Formula & Symmetry & System & Theory & Remark & Result & measured \\
\hline
trigonal GaInAs₂ & P3m1, no. 156 & (112̄0) face, 10.5 Å slab & HSE03 & - & calculated band gap 1.30 eV & Ga0.5In0.5As (alloy): band gap = 0.8 eV (polycrystal, 100 K, direct, n = 5e16 to 2.5e18 cm-3, photoconductivity) \\
monoclinic Cd₂Mg₂SeTe₃ & C2, no. 5 & - & LAK & doubtful: it includes the strain energy of another functional's geometry & energy of formation -0.86 eV per atom & - \\
LaCrO3 & Pnma & - & B3LYP & not the ground state & calculated widest gap near the Fermi level 3.694 eV; calculated gap between filled and empty levels 3.694 eV; largest spin moment on one atom 2.753 μB & optical gap = 3.4 eV (orthorhombic, optical measurement), ordered moment = 2.8 μB (powder, for Cr, neutron diffraction) \\
T′-phase lanthanum copper oxide & - & - & MACE-MPA-0 (machine-learned potential) & - & energy of formation -2.80 eV per atom & - \\
triclinic InAlSc₆Y₂N₁₀ & P1, no. 1 & - & HSE06 & doubtful: it includes the strain energy of another functional's geometry & energy of mixing from YSc3InN5 and YSc3AlN5 in the Cm structure 5.189 meV/atom & - \\
tetragonal Al₅CoMoTi & P4/mmm, no. 123 & - & PBE & - & density of states within about 0.4 eV of the Fermi level 0.742 states/eV per atom & - \\
RbKH2In2B2P4O18 & P1 & - & PBE & - & mean distance from Rb to its 10 nearest neighbours 3.059 Å & - \\
trigonal Sn₃Ge & P3m1, no. 156 & - & PET-OMat-S (machine-learned potential) & - & energy of formation 0.04 eV per atom & - \\
zinc-blende AlAs & F-43m & Se substituting for As, 1 in 16 & PBE & - & lattice constant a 5.736 Å; mean distance from the doped site to its 4 nearest neighbours 2.588 Å; change in volume per atom -0.014 % & - \\
chalcopyrite-type zinc tin antimonide & - & tin-site gallium, 1/8 substitution & optB88-vdW & - & calculated gap between filled and empty levels 0.000 eV & - \\
rhombohedral GaInN₂ & R3̄m, no. 166 & - & r²SCAN & - & energy of formation 0.01 eV per atom & - \\
tetragonal strontium titanium trioxide & - & (100) face, 8.2 Å slab & PBE & - & electron affinity 3.73 eV & SrTiO3 (perovskite, Pm-3m): electron affinity = 4.1 eV (single crystal) \\
monoclinic MoSeS (molybdenum sulfoselenide) & C2/m, no. 12 & - & HSE06@PBE & - & calculated smallest direct gap 1.788 eV & - \\
TaVO5 & P21/m & (010) surface, 5.6 Å film & HSEsol & - & ionization potential 8.01 eV & - \\
orthorhombic Ti₃TaSi₄ & Pmmm, no. 47 & neutral missing silicon atom (site 2 of 2), 32-site supercell & PBEsol & - & density of states within about 0.4 eV of the Fermi level 0.676 states/eV per atom & - \\
orthorhombic Sb₂Se₃ (diantimony triselenide) & Pnma, no. 62 & freestanding sheet, 2-layer slab & PBE+D3(BJ) & - & cleavage energy 0.56 J/m² & - \\
MgCdZn2O4 & P3m1 & neutral O vacancy (next to 1 Mg and 3 Zn), 32-atom cell, from the pure elements & PBEsol & - & defect formation energy 4.47 eV & - \\
trigonal Ge₃Si & P3m1, no. 156 & neutral lithium in an interstitial position, 36-atom supercell, Ge-rich conditions & PBEsol & - & defect formation energy -0.01 eV & - \\
trigonal GaInSSe & P3m1, no. 156 & freestanding sheet, number of layers: 1 & HSE06@PBE & - & calculated smallest direct gap 2.126 eV & - \\
A15 AlV₃ & - & aluminum-site zinc, 1/8 substitution & PBEsol & - & largest spin moment on one atom 0.001 μB & - \\
TaNbS2Te2 & P-6m2 & neutral Te-on-Nb antisite, 24-atom cell, from the pure elements & PBE+D3(BJ) & - & defect formation energy 4.48 eV & - \\
cubic NaKSe & F4̄3m, no. 216 & (110) face, 5.2 Å slab & PBE+D3(BJ) & doubtful: it includes the strain energy of another functional's geometry & surface energy 0.34 J/m² & - \\
tetragonal Al₄As₃Bi & P4̄m2, no. 115 & - & PET-OMAD-S (machine-learned potential) & - & volume 24.9 Å³ per atom & - \\
orthorhombic MoW₂Si₆ & Immm, no. 71 & (001) face, 14.5 Å slab & PBE & - & density of states within about 0.2 eV of the Fermi level 0.434 states/eV per atom & - \\
Heusler AlRu₂Ti & Fm3̄m, no. 225 & aluminum-site zinc, 1/8 substitution & r²SCAN & - & substitution energy 1.87 eV & - \\
trigonal AlScN₂ & P3m1, no. 156 & nitrogen-site carbon (next to 3 Al and 1 Sc), 1/18 substitution & PBE & - & lattice constant a 3.361 Å; lattice constant c 5.178 Å; mean distance from the doped site to its 4 nearest neighbours 2.099 Å; change in volume per atom 0.645 % & - \\
trigonal ZnHgS₂ & P3m1, no. 156 & (112̄0) face, 3.9 Å slab & HSEsol & - & calculated band gap 3.23 eV & - \\
trigonal AlScYN₃ & P3m1, no. 156 & (112̄0) face, 7.9 Å slab & PBE & - & electron affinity 2.40 eV & - \\
trigonal Mo₂S₃Se & P3m1, no. 156 & neutral missing molybdenum atom (next to 6 S), 24-site supercell & PBE+D3(BJ) & doubtful: the moment doesn't fit the electron count, so bands are partly filled on this k-mesh & net spin moment of the cell 1.811 μB; largest spin moment on one atom 0.250 μB & - \\
rhombohedral Ti₈C₅ & R3̄m, no. 166 & carbon-site nitrogen (site 3 of 3), 1/10 substitution & PBEsol & - & substitution energy -2.35 eV & - \\
monoclinic tungsten diphosphide & - & (100) face, 14.8 Å slab & AM05 & - & density of states within about 0.2 eV of the Fermi level 0.404 states/eV per atom & - \\
monoclinic Ca₄PAsI₂ & C2/m, no. 12 & - & PBE & - & lowest optical phonon at the zone centre (negative if imaginary) 51.80 cm⁻¹ & - \\